{"formula": "Ta2NbVO10", "sg": "Pm", "case": "N substituting for O (N_O) (site 9 of 10), 10% N doping", "xc": "LDA+U", "remark": "doubtful", "net magnetic moment of the simulation cell (spin only) [Bohr magnetons]": 0.143, "maximum local spin moment [Bohr magnetons]": 0.074}
{"formula": "Bi4Te3Se3", "case": "freestanding sheet", "xc": "DFT-PBE", "conduction band minimum below the vacuum level [eV]": 4.8}
{"formula": "TiMoN", "sg": "I-4m2", "case": "(100) surface, 8.5 Å film", "xc": "PET-OMAD-S (machine-learned potential)", "surface formation energy [J/m2]": 1.9}
{"formula": "K2MnF4", "sg": "I4/mmm", "case": "neutral H at an interstitial site (H_i), 28 atoms per supercell", "xc": "hybrid DFT (HSE06)", "calculated ε(lowest unoccupied) − ε(highest occupied) [eV]": 2.521, "net magnetic moment of the simulation cell (spin only) [Bohr magnetons]": 1, "maximum local spin moment [Bohr magnetons]": 4.203}
{"formula": "Ga2PSb", "sg": "P-4m2", "case": "neutral Ga-on-Sb antisite, under +1% of biaxial strain in the (001) plane, 32-atom cell", "xc": "DFT-PBEsol", "average outward relaxation of the first-neighbor shell around the defect [angstrom]": -0.141, "maximum host-atom displacement Δr_max [angstrom]": 0.177}
{"formula": "MgGdNi4", "sg": "F-43m", "case": "Cu substituting for Ni, 1 in 16", "xc": "DFT-PBEsol", "a [angstrom]": 6.931, "average distance from the dopant site to its 6 nearest neighbors [angstrom]": 2.462, "relative variation of the volume per atom [%]": 0.503}
{"formula": "rutile RhO2", "case": "F substituting for O (F_O), 12.5% F doping", "xc": "DFT-PBEsol", "remark": "doubtful: the average over energy may be far from the value at the Fermi level itself, and can even change the other way", "electronic DOS in a window of about ±0.4 eV centered on the Fermi energy [states/eV per atom]": 0.554}
{"formula": "CoNiSi2", "sg": "Pmc21", "case": "(010) face, 11.5 Å thick", "xc": "DFT-PBE", "workfunction [eV]": 4.0}
{"formula": "Na4BiSb3Se8", "sg": "R-3m", "xc": "MACE-MPA-0 (machine-learned potential)", "cell volume per atom [Å3/atom]": 27}
{"formula": "YAuSn", "sg": "P63mc", "case": "(10-10) face, 8.2 Å thick", "xc": "DFT (r2SCAN)", "remark": "doubtful: it includes the strain energy of another functional's geometry", "surface formation energy [J/m2]": 1.4}
{"formula": "NiSi", "sg": "Pmmn", "case": "(010) surface, 8.1 Å film", "xc": "BLYP", "workfunction [eV]": 4.3, "measured": "NiSi (Pnma): work function 4.82 eV"}
{"formula": "Ti2S2Se", "sg": "P-3m1", "case": "freestanding sheet, 2-layer slab", "xc": "PBE+D3(BJ)", "energy of cleavage [J/m2]": 0.4}
{"formula": "HfTiSi2", "sg": "P21/m", "case": "(010) face, 3.7 Å thick", "xc": "PET-OMAD-S (machine-learned potential)", "surface formation energy [J/m2]": 2.1}
{"formula": "SnGe3SSe3", "sg": "Pm", "case": "Ga substituting for Ge (Ga_Ge) (next to 1 S and 2 Se), 1 in every 12 substituted", "xc": "r²SCANh", "calculated largest energy gap near the Fermi level [eV]": 0.852, "calculated ε(lowest unoccupied) − ε(highest occupied) [eV]": 0.852, "net magnetic moment of the simulation cell (spin only) [Bohr magnetons]": 1, "maximum local spin moment [Bohr magnetons]": 0.195}
{"formula": "Ga5Al3N3Sb3As2", "sg": "P3m1", "xc": "DFT (LDA)", "cell volume per atom [Å3/atom]": 19}
{"formula": "zinc-blende SiGe", "case": "(110) face, d_slab = 9.8 Å, hydrogen termination", "xc": "DFT-PBEsol", "calculated bandgap energy [eV]": 1.0, "measured": "Si0.5Ge0.5 (alloy, amorphous): optical gap 1.45 eV (film, hydrogenated a-Si,Ge:H, about 50 at.% Ge, glow discharge, Tauc plot)"}
{"formula": "Ba3N", "sg": "P63/mcm", "case": "Hf substituting for Ba (Hf_Ba), 1 in every 18 substituted", "xc": "vdW-DF-C09", "remark": "doubtful: it includes the strain energy of another functional's geometry", "ΔE_sub [eV]": -0.2}
{"formula": "GdN", "sg": "Fm-3m", "xc": "DFT (r2SCAN)", "maximum local spin moment [Bohr magnetons]": 6.795, "measured": "GdN (Fm-3m): ordered moment 7 μB (film, 79.4 nm, for Gd, SQUID saturation magnetisation)"}
{"formula": "thortveitite-type Mg2As2O7", "sg": "C2/m", "xc": "DFT-PBE", "a [angstrom]": 6.647, "lattice parameter b [angstrom]": 8.656, "unit-cell parameter c [angstrom]": 4.830, "mass per unit volume [g/cm³]": 3.817, "average nearest-neighbor distance ⟨dNN⟩ [angstrom]": 1.768, "∠(a, c) of the conventional cell [deg]": 103.6, "measured": "a = 6.567, b = 8.524, c = 4.739 Å (X-ray diffraction, on the paper's own axes), density 3.982 g/cm³ (thortveitite type, directly measured density)"}
{"formula": "Sc3GaAl2N6", "sg": "P1", "case": "In substituting for Al (In_Al) (site 1 of 2), 1 in every 4 substituted", "xc": "optB86b-vdW", "remark": "doubtful: it includes the strain energy of another functional's geometry", "ΔE_sub [eV]": 3.0}
{"formula": "FeNiSi2", "sg": "P21", "case": "(001) face, 8.9 Å thick", "xc": "DFT-PBE", "remark": "doubtful", "average nearest-neighbor distance ⟨dNN⟩ [angstrom]": 2.282, "extent of the slab's atomic coordinates along the surface normal [angstrom]": 8.144, "smallest interatomic separation [angstrom]": 2.234}
{"formula": "LiAg2Cd", "sg": "Fm-3m", "case": "(110) face, 7.0 Å thick", "xc": "PBE+D3", "remark": "doubtful", "electronic DOS in a window of about ±0.2 eV centered on the Fermi energy [states/eV per atom]": 0.382}
{"formula": "GeSi3", "sg": "P3m1", "case": "In substituting for Si (site 8 of 12), 1 in 48", "xc": "DFT-PBEsol", "a [angstrom]": 3.872, "unit-cell parameter c [angstrom]": 25.63, "average distance from the dopant site to its 4 nearest neighbors [angstrom]": 2.519, "relative variation of the volume per atom [%]": 0.848}
{"formula": "PdNi5", "sg": "C2/m", "case": "Co substituting for Ni (Co_Ni) (next to 9 Ni and 3 Pd), 1 in every 30 substituted", "xc": "DFT-PBEsol", "electronic DOS in a window of about ±0.4 eV centered on the Fermi energy [states/eV per atom]": 1.460, "spin polarization P close to the Fermi level [%]": -66.28, "net magnetic moment of the simulation cell (spin only) [Bohr magnetons]": 23.29, "maximum local spin moment [Bohr magnetons]": 1.903}
{"formula": "In3GaP3As", "sg": "Pm", "xc": "PET-MAD-S 1.6 (machine-learned potential)", "formation energy referenced to the Amm2 phases of In4P3As and Ga4P3As [meV/atom]": 24.01}
{"formula": "cubic perovskite PbSnO3", "xc": "DFT-PBEsol", "incompressibility [GPa]": 163}
{"formula": "FeB-type HfSi", "case": "(001) face, 7.8 Å thick", "xc": "DFT-PBEsol", "calculated bandgap energy [eV]": 0.0}
{"formula": "NaMgF3", "sg": "Pnma", "case": "(001) surface, 5.4 Å film", "xc": "r²SCAN+rVV10", "conduction band minimum below the vacuum level [eV]": 1.7}
{"formula": "Al", "sg": "Fm-3m", "xc": "DFT-PBE", "a [angstrom]": 4.043, "mass per unit volume [g/cm³]": 2.711, "average nearest-neighbor distance ⟨dNN⟩ [angstrom]": 2.859, "average distance from Al to its 12 nearest neighbors [angstrom]": 2.859, "measured": "a = 4.05 Å, density 2.699 g/cm³ (298 K, hard drawn)"}
{"formula": "LaPd2Sb2", "sg": "P4/nmm", "xc": "r²SCAN+rVV10", "electronic DOS in a window of about ±0.4 eV centered on the Fermi energy [states/eV per atom]": 0.384}
{"formula": "InGaO3", "sg": "R-3", "xc": "GW (G0W0@PBE)", "calculated bandgap energy [eV]": 3.1, "measured": "InGaO3 (β-Ga2O3 type, C2/m): band gap 3.3 eV (approximate)"}
{"formula": "InGaS2", "sg": "P63mc", "xc": "DFT (r2SCAN)", "calculated bandgap energy [eV]": 1.4}